{"compound": "ordered SiS0.5Se1.5", "space_group": "Cm", "method": "r2SCAN+rVV10", "reciprocal of the direction-averaged inverse hole effective mass [m₀]": 1.428}
{"compound": "Mo1 O8 V2", "space_group": "Cmm2", "system": "+1% uniaxial deformation along [100]", "method": "GGA-PBEsol", "energy difference ΔE with respect to the unstrained lattice [meV/atom]": 0.892, "uniaxial stress σ (positive in tension) [GPa]": 2.214}
{"compound": "ZrSn3Te5Se3", "space_group": "P1", "method": "OFR2", "calculated band gap [eV]": 0.00}
{"compound": "rock-salt NbC", "space_group": "Fm-3m", "method": "SevenNet-0 (machine-learned potential)", "volume per atom [Å^3/atom]": 11.4, "observed": "volume 11.16 Å³/atom (diffraction)"}
{"compound": "Ga2 La1 Ni4 Y1", "space_group": "P-6m2", "method": "HSE06", "near-Fermi-level density of states (DOS, window half-width ≈ 0.2 eV) [states/eV per atom]": 0.463}
{"compound": "Ir1 Pt1 Rh1 Ti1", "space_group": "Pmmm", "system": "+3% uniaxial deformation along [100]", "method": "vdW-DF3-opt2", "near-Fermi-level density of states (DOS, window half-width ≈ 0.2 eV) [states/eV per atom]": 0.548, "avg. Fermi velocity vF [10⁵ m/s]": 4.948, "energy difference ΔE with respect to the unstrained lattice [meV/atom]": 12.15, "uniaxial stress σ (positive in tension) [GPa]": 8.909}
{"compound": "Al3 Pt2 Y1", "space_group": "P6/mmm", "method": "vdW-DF3-opt2", "ΔHf [eV/atom]": -1.01}
{"compound": "h-boron nitride", "space_group": "P63/mmc", "system": "+1.5% shear deformation between [0001] and [1-100]", "method": "rev-vdW-DF2", "calculated band gap [eV]": 4.20, "observed": "unstrained BN (hexagonal (α-BN), P63/mmc): band gap 6.0 eV (approximate)"}
{"compound": "Al2 O6 Pb1 Zr1", "space_group": "P-3m1", "method": "r²SCAN", "calculated direct band gap [eV]": 1.546}
{"compound": "Ge1 Mg4 S2 Se3", "space_group": "Cm", "method": "GGA-PBEsol", "theoretical density [g/cm^3]": 4.005, "mean NN distance [angstrom]": 2.628, "lattice constant a [angstrom]": 12.01, "unit-cell edge length b [angstrom]": 5.410, "unit-cell edge length c [angstrom]": 8.495, "cell angle beta (conventional cell) [°]": 135.0}
{"compound": "infinite-layer CaCuO2", "system": "under biaxial strain of -1.6% in the (110) plane", "method": "optB86b-vdW", "volume per atom [Å^3/atom]": 11.4}
{"compound": "Ag2 Au3 Ni3", "space_group": "Fmm2", "method": "GGA-PBEsol", "G_VRH [GPa]": 40.12, "E_Hill [GPa]": 111.6, "highest Γ-point phonon frequency of the simulation cell [cm⁻¹]": 224.9, "polycrystalline Poisson's ratio ν (Hill average)": 0.391, "speed of sound (longitudinal, polycrystalline) [km/s]": 3.989, "polycrystalline shear wave velocity [km/s]": 1.691}
{"compound": "Al1 Cu2 Y1", "space_group": "R-3m", "method": "SCAN", "near-Fermi-level density of states (DOS, window half-width ≈ 0.2 eV) [states/eV per atom]": 0.464, "avg. Fermi velocity vF [10⁵ m/s]": 6.167}
{"compound": "Ca1 Sn1 Te2", "space_group": "P4/mmm", "method": "PET-MAD-S 1.6 (machine-learned potential)", "remark": "without LO-TO splitting", "highest optical phonon frequency at Γ [cm⁻¹]": 164}
{"compound": "InAg6Al", "space_group": "P4/mmm", "method": "r2SCAN+D3(BJ)", "ΔHf [eV/atom]": -0.03}
{"compound": "SiHF3", "space_group": "Cmc21", "system": "at 1.5 GPa", "method": "DD-r2SCANH", "calculated direct band gap [eV]": 13.94}
{"compound": "ordered Cs0.75Rb1.25S", "space_group": "Pm", "method": "optB88-vdW", "volume per atom [Å^3/atom]": 37.8}
{"compound": "potassium lanthanum tetrafluoride", "space_group": "P4/mmm", "method": "GGA-PBEsol", "softest optical mode frequency at q = 0 (negative if unstable) [cm⁻¹]": 117.7, "directionally averaged lattice thermal conductivity κL at room temperature [W/(m·K)]": 4.428, "κ_lat ⊥ c at room temperature [W/(m·K)]": 5.494, "c-axis component of the lattice thermal conductivity tensor at room temperature [W/(m·K)]": 2.295, "average κL at room temperature (isotopically pure) [W/(m·K)]": 4.431}
{"compound": "Br3 Cl3 N2 Y4", "space_group": "Cm", "method": "PET-OMAD-S (machine-learned potential)", "G_VRH [GPa]": 11.80, "E_Hill [GPa]": 28.79, "highest Γ-point phonon frequency of the simulation cell [cm⁻¹]": 593.7, "ΔE_mix vs. C2/m Y2NCl3 and C2/m Y2NBr3 [meV/atom]": 0.803, "polycrystalline Poisson's ratio ν (Hill average)": 0.220, "speed of sound (longitudinal, polycrystalline) [km/s]": 2.805}
{"compound": "Al3 As2 Sb1", "space_group": "I-4m2", "system": "P = 6 GPa", "method": "HSEsol", "calculated direct band gap [eV]": 1.841}
{"compound": "elemental fluorine", "space_group": "Fmmm", "system": "P = 2 GPa", "method": "LDA", "volume per atom [Å^3/atom]": 10.8}
{"compound": "Bi1 O6 Sb1 Sr1", "space_group": "P312", "method": "optPBE-vdW", "electron effective mass m* [m₀]": 0.44}
{"compound": "Al2 In1 Mn1", "space_group": "I4/mmm", "method": "GGA-PBEsol", "lattice constant a [angstrom]": 3.901, "unit-cell edge length c [angstrom]": 8.209, "theoretical density [g/cm^3]": 5.947, "mean NN distance [angstrom]": 2.759}
{"compound": "Ca4 Ga1 Sn1", "space_group": "P4/mmm", "method": "HSE06", "calculated band gap [eV]": 0.00}